BaLa2CoO5 in I4/mcm / PBE / energy of formation -2.63 eV per atom
Fe2O3 in C2/c / r²SCAN+U+rVV10 / volume 11.0 Å³ per atom [experiment: Fe2O3 (R-3c): volume 10.06 Å³/atom (diffraction)]
O₁₂Rb₂W₃Zn₂ in R3 / r2SCAN / volume 16.8 Å³ per atom
IrTh₆Zn₂ in I4/m / PBE / density 11.86 g/cm³ / energy above competing phases 37 meV/atom / cohesive energy 5.56 eV/atom / states at Fermi level 1.32 per eV per atom
TlBaI3 in R3c / HSEsol / calculated band gap 4.03 eV
BaBeO₇P₂ in C2 / DD-r²SCANH with spin-orbit coupling / calculated band gap 9.88 eV
Au₂Ga₂Na in Pmmn, no spin / r2SCAN / density 9.26 g/cm³ / cohesive energy 3.05 eV/atom / states at Fermi level 0.27 per eV per atom
CsCo2Cl5 in P31m / r²SCAN+U+rVV10 fit to orders, Monte Carlo / Néel temperature by the fit to orders 24 K
Ir₂RuSi in I4/mcm / r2SCAN / bulk modulus 308 GPa
Cu₃S₃TeV in R3m / r2SCAN / energy of formation -0.62 eV per atom
pyrophanite (manganese titanate) / PBE / net moment 0.00 μB per atom
CaH₆KPd₂ in Fm3̄m / PBEsol / volume 10.2 Å³ per atom
AlKS₂ in I4̄m2 / r²SCANh / volume 22.6 Å³ per atom
Cd₁₃Sb₁₀ in P1 / HSE06 / calculated band gap 0.55 eV
CsCaCrF6 in Imma / r²SCAN+U / net moment 0.00 μB per atom
AlB₂O₆V in R3̄ / r²SCAN+U / shear modulus 123 GPa / Young's modulus 310 GPa